Compound, Symmetry, System, Functional, Remark, Result, experimental value
Pb2Na2CsCl7, I4/mmm, -, "HSE06, on r2SCAN's cells", -, HSE06 bandgap pressure coefficient dE_g/dP -147.4 meV per GPa; volume deformation potential a_V of the HSE06 bandgap 3.01 eV, -
BeB2S4, I-4, -, r²SCAN, -, enthalpy of formation -0.7 eV atom⁻¹, -
MoOCl3, P-421m, -, r2SCAN+U+rVV10, -, volumetric mass density 3.25 g/cc; energy above the convex hull of competing phases -19 meV/atom, "MoOCl3 (monoclinic, P21/c): density 3.151 g/cm³ (single crystal, X-ray density, X-ray diffraction)"
YbAu2, I4/mmm, -, r²SCAN, -, V/N 21 Å³/atom, volume 19.54 Å³/atom (diffraction)
BaSrAlVO6, F-43m, -, HSE06, -, theoretical minimum vertical gap between the valence and conduction bands 2.69 eV, -
Cs2TiBr6, Fm-3m, -, HSEsol, -, theoretical minimum vertical gap between the valence and conduction bands 2.78 eV; volumetric mass density 4.35 g/cc; energy above the convex hull of competing phases -81 meV/atom, -
Ti3Cr3O8, R-3m, "double counting: following, kelvin: 600", PBEsol+DMFT at 600 K, -, "proportion of states on the magnetic ions at the poorer edge of the DMFT band gap, defined as 0 if the gap is absent or set by a broad band 0.0 %; mean long-time local moment on chromium in dynamical mean-field theory 4.1 μB", -
tetragonal CoSe, -, "double counting: fixed, kelvin: 600", "PBEsol+DMFT at 600 K with a fixed double counting, paramagnetic", -, "DMFT-calculated electronic gap of the paramagnet 0.0 eV; mass renormalisation factor within DMFT 1.7; Sommerfeld coefficient γ per formula unit from DMFT 13.5 mJ/(mol K²); max. long-lived local moment m_z (DMFT, PM phase) 0.5 μB; highest DMFT-calculated instantaneous local moment along the quantization axis 1.60 μB", -
ScGa5B6O18, P-1, -, "G0W0@r2SCAN, before the exciton", -, "theoretical QP gap E_g (G₀W₀, no e–h interaction) 7.32 eV", -
Rh2Hf2SiTe, P-4m2, -, r²SCAN, -, enthalpy of formation -0.9 eV atom⁻¹, -
Mo2Mn2O7F2, P2/m, -, r2SCAN+U, -, enthalpy of formation -2.1 eV atom⁻¹, -
V2Cu3F12, P-1, -, r2SCAN+U, -, total magnetic moment per atom 0.1 μB per atom, -
YPd2Cu3, Imm2, -, r²SCAN, -, enthalpy of formation -0.4 eV atom⁻¹, -
Fe2O3, R-3, transition: Curie, r2SCAN linear response, -, Weiss constant θ from linear-response J_ij -951 K, "Fe2O3 (hematite, R-3c): Curie-Weiss temperature -2940 K"
AlNi4B4, Immm, -, GGA-PBE, -, volumetric mass density 6.39 g/cc; energy above the convex hull of competing phases 84 meV/atom; E_coh 5.50 eV atom⁻¹; total DOS at the Fermi energy 0.27 per eV per atom, -
GaNi2Mg, Fm-3m, -, r²SCAN, -, V/N 13 Å³/atom, -
ThCBr, C2/m, -, r2SCAN+rVV10, -, volumetric mass density 7.66 g/cc; energy above the convex hull of competing phases -86 meV/atom; E_coh 6.44 eV atom⁻¹; total DOS at the Fermi energy 0.38 per eV per atom, -
SnZrS4, P2/m, -, r2SCAN+rVV10, -, total magnetic moment per atom 0.0 μB per atom, -
Cu3Tc4O12, Im-3, no spin, r²SCAN, -, theoretical bandgap energy 0.0 eV, -
FeBeLi4N4, I222, -, r²SCAN, -, volumetric mass density 2.70 g/cc; energy above the convex hull of competing phases 118 meV/atom; E_coh 3.91 eV atom⁻¹, -
ordered Hg0.75Cd0.25Se, I-42m, -, r2SCAN+rVV10, -, theoretical bandgap energy 0.0 eV, -
Sm2O3H3F3, Pm, -, vdW-DF-cx, 4f moments left out, total magnetic moment per atom 0.0 μB per atom, -
cubic perovskite VBaO3, -, -, r²SCAN, -, total magnetic moment per atom 0.2 μB per atom, -
Sr(IO3)2, P-3, -, an optimally tuned hybrid with spin-orbit coupling, -, theoretical bandgap energy 6.1 eV, -